Calculated properties

Q: What does EAM (force field) give for AgZr₂ intermetallic [I4/mmm] (remark: doubtful: it relaxed to a cell whose proportions differ from the given one's by over 8%)?
A: The volume is 21.4 Å³ per atom.
Experimentally, AgZr2 (I4/mmm) has a volume of 21.08 Å³/atom (diffraction).

Task: estimate the PBEsol result for Ti₂Ge₂SeS [P4mm] (remark: doubtful: it includes the strain energy of another functional's geometry).
Answer: formation energy per atom -0.91 eV/atom

Task: estimate the PET-MAD-S 1.6 (machine-learned potential) result for ZrNb₄C₂N₃ [R3m] (+1.6% equibiaxial strain in (0001)).
Answer: volume 11.6 Å³ per atom

Task: estimate the PET-MAD-S 1.6+D3(BJ) (machine-learned potential) result for the zirconium tin sulfide ZrSnS₄ [P2/m] (at 2 GPa).
Answer: lowest zone-center optical phonon frequency (negative if imaginary) 63.25 cm^-1

Q: What does PBEsol give for Ru3Co [Imm2] (+1.5% uniaxial strain along [010]) (remark: doubtful)?
A: The magnetization M is 0.17 μB per atom.

Task: estimate the PET-MAD-S 1.6 (machine-learned potential) result for cristobalite-type boron phosphate [I4̄].
Answer: volume 10.6 Å³ per atom
In experiments on it, the volume is 10.38 Å³/atom (diffraction).

Q: What does SCAN give for hafnium germanate [Cmmm]?
A: The m_e* is 0.33 m_e.

Task: estimate the PBE result for ErTaP2Cl2 [R-3m] (at 6 GPa).
Answer: DOS near E_F (about ±0.2 eV) 1.389 states/eV per atom, near-E_F spin polarization -53.60 % and highest spin magnetic moment among all atomic sites 2.503 μ_B

Q: What does PBEsol give for the barium strontium zirconium oxide Ba₂SrZr₃O₉ [Cmmm]?
A: The formation energy per atom is -3.40 eV/atom.

Task: estimate the PBE result for rock-salt germanium carbide.
Answer: second-order elastic constant C44 126.9 GPa, ν_H 0.232, longitudinal wave speed c_L in a polycrystal 6.772 km/s, S-wave velocity of the polycrystalline material 4.003 km/s and elastic Debye temperature θ_D 601.1 K

Q: What does PBE give for Ni5Au3 [I4/mmm] (-2% biaxial strain in the (110) plane)?
A: The strain perpendicular to the (110) plane is 2.507 %.

Q: What does PBEsol give for NbPF [Cmmm] (uniaxial [010] strain of -2.4%)?
A: The DOS near E_F (about ±0.2 eV) is 0.476 states/eV per atom and the uniaxial tensile stress (negative in compression) is -8.730 GPa.

Q: What does non-SCC DFTB (tight binding) give for silicon dioxide [P6₃22] (at 8 GPa)?
A: The volume is 12.7 Å³ per atom.
Experimentally, SiO2 (P3221) at ambient pressure has a volume of 12.57 Å³/atom (diffraction).

Q: What does PBE give for MnRh₂Lu intermetallic [Fm3̄m]?
A: The magnetization M is 1.10 μB per atom.

Task: estimate the PET-OMat-S (machine-learned potential) result for hcp osmium.
Answer: lowest zone-center optical phonon frequency (negative if imaginary) 158.9 cm^-1

Q: What does HSE06@PBE give for cubic indium(III) phosphide [F4̄3m]?
A: The computed E_gap is 1.33 eV.
As measured, it has a band gap of 1.42 eV (zincblende, 0 K).